* Na2SrSbH (P4/mmm), on the lattice of Na2CaSbH: rev-vdW-DF2 (remark: doubtful: the gap is so narrow that the bands may be crossed or inverted) calculated minimum direct band gap 1.069 eV
* Mg5SeTe4 (I-4m2): PBEsol+D3 volume per atom 31.6 Å³/atom
* ScRuNiIn (F-43m): HSE06 (remark: without LO-TO splitting) highest phonon wavenumber at q = 0 (without LO–TO splitting) 245 cm-1
* Mn₄GaC (#97): HISS (remark: not the ground state; doubtful) lowest zone-center optical phonon frequency (negative if imaginary) -655.5 cm-1
* RbYS2 (R-3m): PBE0-1/3 calculated band gap Eg 4.60 eV; vs experimental value: RbYS2 (R-3m): band gap = 4.04 eV (doped, band edge in photoluminescence excitation)
* Ta₂Co₃Cu (#166): CHGNet 0.3.0 (machine-learned potential) lowest zone-center optical phonon frequency (negative if imaginary) -83.53 cm-1
* Sr₂CN₂ClBr (#8): PBEsol lowest zone-center optical phonon frequency (negative if imaginary) 79.60 cm-1, average ε∞ 3.325, directionally averaged long-wavelength refractive index 1.824
* B1 ZnO, +1% strain applied along the [001] axis: AM05 lowest zone-center optical phonon frequency (negative if imaginary) 175.4 cm-1
* Lu₂Sc₂S₄BrCl₃ (#42): PET-OMAD-S+D3(BJ) (machine-learned potential) volume per atom 22.9 Å³/atom
* herzenbergite (SnS), ε_biax = -1.5% in the (001) plane: MS1 (remark: doubtful: the cell may not be fully relaxed) volume per atom 25.3 Å³/atom; vs experimental value: unstrained SnS (Pnma): volume = 24.54 Å³/atom (diffraction)
* Ni₆SiGa (#123): r²SCAN+rVV10 heat of formation -0.37 eV per atom
* TiWPt₆ (#187): PBEsol C33 459.6 GPa, C44 78.86 GPa, polycrystalline Poisson's ratio ν (Hill average) 0.331, polycrystalline P-wave velocity 4.731 km/s, shear sound speed (polycrystalline) 2.378 km/s, ΘD (elastic) 322.2 K
* Nb₃V₂Ge (#65): revTPSS (remark: doubtful: it includes the strain energy of another functional's geometry) heat of formation -0.18 eV per atom
* Ca₂Mg₄TeS₅ (#12): GAM CBM effective mass 0.47 m₀
* RbAu₃Te₂ (#164): PBEsol volume per atom 31.9 Å³/atom
* PdPt₂Al₃ (#123), using the PdNi₂Al₃ cell parameters: HSE06 N(E) within ~0.2 eV of EF 0.261 states/eV per atom
* Ba₂CoGa (#160), +1% [112̄0] uniaxial strain, lateral dimensions fixed: PET-OMat-S (machine-learned potential) E(ε) − E(0) 0.359 meV atom⁻¹, uniaxial normal stress (compression negative) 0.312 GPa
* NaHS (#87): r²SCAN lowest zone-center optical phonon frequency (negative if imaginary) 38.69 cm-1, average ε∞ 3.248, directionally averaged long-wavelength refractive index 1.802, optical anisotropy Δn (ne − no) -0.086
* SrMg2H6 (P-31m): r²SCAN CBM effective mass 0.51 m₀
* BaFe2C2 (I4/mmm): r²SCAN lowest zone-center optical phonon frequency (negative if imaginary) 88.95 cm-1
* HgAlTeI (#156): BEEF-vdW lowest zone-center optical phonon frequency (negative if imaginary) 10.03 cm-1
* SnSiO₄ (#65): r²SCAN lowest zone-center optical phonon frequency (negative if imaginary) 149.3 cm-1, lattice thermal conductivity at 300 K, averaged over x, y and z 30.95 W/m·K, orientation-averaged phonon thermal conductivity at 300 K for isotopically pure material 32.23 W/m·K
* Cs₂TeS₂ (#36): HISS bulk modulus K 14 GPa
* CsRbF2 (P4/mmm): PBEsol isotropic shear modulus μ (Hill approximation) 11.87 GPa, aggregate Young's modulus Y (VRH) 31.78 GPa, C11 87.05 GPa, C12 5.83 GPa, C13 6.82 GPa
* Mo₅Ru (#123), using the Ta₅Ru cell parameters: HSE06 N(E) within ~0.2 eV of EF 0.749 states/eV per atom
* Pt₂Ge (#139), using the Pt₂Si cell parameters: PBEsol phonon resistivity ρph perpendicular to c at T = 300 K 5.732 μΩ cm, ρc (phonon-limited, 300 K) 3.915 μΩ cm, λe-ph 0.297, mean free path le of conduction electrons at 300 K 30.99 nm
* Cs₃WO₃F₃ (#146): r²SCAN average ε∞ 2.595, directionally averaged long-wavelength refractive index 1.611, optical anisotropy Δn (ne − no) -0.056
* M'-YTaO₄ (#13), ε_biax = -0.5% in the (010) plane: PBEsol (remark: without LO-TO splitting) highest phonon wavenumber at q = 0 (without LO–TO splitting) 806 cm-1; vs experimental value: unstrained YTaO4 (M' (modified monoclinic), P2/c): highest zone-centre phonon = 818 cm⁻¹ (powder, Raman-active modes only, Raman spectroscopy)
* Pb4SnS3Se2 (Imm2), -3% biaxial strain in the (100) plane: SCAN+rVV10 volume per atom 26.0 Å³/atom
* Nb₃MoC₂N₂ (#25): PET-OMat-S (machine-learned potential) lowest zone-center optical phonon frequency (negative if imaginary) -41.32 cm-1
* NbTaAl6 (C2/m): PET-OMAD-S (machine-learned potential) isotropic shear modulus μ (Hill approximation) 85.75 GPa, aggregate Young's modulus Y (VRH) 207.5 GPa, polycrystalline Poisson's ratio ν (Hill average) 0.210, polycrystalline P-wave velocity 6.350 km/s, shear sound speed (polycrystalline) 3.848 km/s, ΘD (elastic) 506.5 K
* V₂WMo (#225): v2-sregTM N(E) within ~0.2 eV of EF 0.788 states/eV per atom, mean magnitude of the group velocity on the Fermi surface 5.785 10⁵ m/s